Computed values

Task: estimate the r2SCAN result for modderite (cobalt arsenide).
Answer: atomic volume 13.2 A^3/atom
As measured, it has a volume of 13.52 Å³/atom (diffraction).

Task: estimate the DD-RSH-CAM with spin-orbit coupling result for CuAlTe2 (space group P-4m2).
Answer: theoretical excess of the smallest direct bandgap over the fundamental bandgap at the DD-RSH-CAM level 0.02 eV

Task: estimate the r²SCAN+rVV10 result for RbGaSe2 (space group C2/c).
Answer: shear elastic modulus 8 GPa and E 21 GPa

Task: estimate the r2SCAN result for monoclinic Na₂MnPt₉Si₅ (space group #5).
Answer: bulk modulus 120 GPa

Q: What does PBEsol give for rhombohedral KHf₂Zr₂N₅ (space group #166)?
A: The weighted surface energy of the Wulff shape is 0.98 J/m^2, the dominant facet family's share of the equilibrium crystal shape (ECS) area is 54 %, the equilibrium morphology flatness is 2.39, the elongation of the equilibrium crystal habit is 1, the Wulff crystal sphericity is 0.74 and the formation energy of a 5-nanometer particle is -1.527 eV/atom.

Q: What does r²SCAN+U+rVV10 give for trigonal MnAlReO₇ (space group #147)?
A: The E_form is -2.16 eV/atom.

Task: estimate the r2SCAN result for orthorhombic NiPtSi₂ (space group #26).
Answer: bulk modulus 186 GPa

Task: estimate the r2SCAN result for Y2Mn2B7C (space group Pmc21).
Answer: bulk modulus 198 GPa